optB88-vdW run on B1 Cl2 K1 O3 Zn2 (R32, No. 155) finished: theoretical band gap = 3.70 eV; vs measured: optical gap = 6.42 eV (UV absorption edge)
evGW0@r2SCAN run on ordered Ga0.25Al0.75N (P-43m, No. 215), +0.75% biaxial strain parallel to (001) finished: theoretical band gap = 4.99 eV; vs measured: Ga0.25Al0.75N (alloy, wurtzite, P63mc): band gap = 5.25 eV (film, 300 K, deep-UV photoluminescence)
r2SCAN run on otavite (CdCO3) (R-3c), at 1.5 GPa finished: theoretical band gap = 3.50 eV
LDA+U+SOC run on Ag4 Ca1 Sb2 (R-3m, No. 166) finished: theoretical band gap = 0.00 eV
HISS run on Au3 F2 H4 Na3 (Cm, No. 8) finished: theoretical band gap = 3.10 eV
HSE06 run on Ag2 Cu2 Mg1 Sc1 (Imm2, No. 44) finished: theoretical band gap = 0.00 eV
r2SCAN run on Cd1 Pt2 Ru1 (P4/mmm, No. 123) finished: theoretical band gap = 0.00 eV
GFN1-xTB (tight binding) run on C5 Si4 Ti1 (I-4, No. 82), +2.4% biaxial strain parallel to (001) finished: theoretical band gap = 1.11 eV
B3PW91 run on P2 Pd1 (C2/c, No. 15), -1.6% strain applied along the [001] axis finished: theoretical band gap = 1.42 eV; vs measured: unstrained P2 Pd1 (C2/c): band gap = 0.65 eV
HSEsol run on Y5B (R-3m) finished: theoretical band gap = 0.00 eV
HSE06 run on O1 Zn1 (F-43m, No. 216), -2.4% [110] uniaxial strain, lateral dimensions fixed finished: theoretical band gap = 2.39 eV; vs measured: unstrained O1 Zn1 (zinc blende, F-43m): band gap = 3.27 eV
HSE06+D3(BJ) run on Si1 Te1 (Cmc2_1, No. 36), -2% biaxial strain parallel to (010) finished: theoretical band gap = 1.02 eV; vs measured: unstrained Si1 Te1 (amorphous): optical gap = 1.24 eV (mobility edge to mobility edge transition, pump-probe reflectivity)
DD-r2SCANH run on CCl2F2 (Fdd2) finished: theoretical band gap = 10.33 eV
HSE06 run on Hf1 Pt1 S3 Se3 Sn1 (P1, No. 1) finished: theoretical band gap = 1.69 eV
HSE06 run on HfCu3S4 (P-43m), on the lattice of HfAg3S4 finished: theoretical band gap = 0.00 eV
B1WC run on Ba4SeSH4 (Cmmm) finished: theoretical band gap = 3.21 eV
PBEsol+DMFT run on Mn3FeAl4 (P4/mmm), -1.5% biaxial strain in the (110) plane finished: theoretical band gap = 0.00 eV
rMS-RPBEl run on Al1 Ni1 Ta4 (I422, No. 97) finished: theoretical band gap = 0.00 eV
PBEsol run on LaTiTaO6 (P-31c) finished: theoretical band gap = 3.54 eV
evGW@r2SCAN run on Sb2 Se5 Sn1 (P1, No. 1), -1.6% biaxial strain parallel to (001) finished: theoretical band gap = 2.53 eV
OFR2 run on La2 Ni1 Zn1 (Amm2, No. 38), 3 GPa finished: theoretical band gap = 0.00 eV
DSH run on ordered Cd0.4Zn0.6S0.4Se0.6 (R3m, No. 160), +2% biaxial strain parallel to (11-20) finished: theoretical band gap = 1.76 eV
r2SCANh run on B3N2P (Imm2), +2.4% biaxial strain in the (100) plane finished: theoretical band gap = 1.20 eV
HSE06 run on Hf1 N3 V2 (P-6m2, No. 187) finished: theoretical band gap = 0.00 eV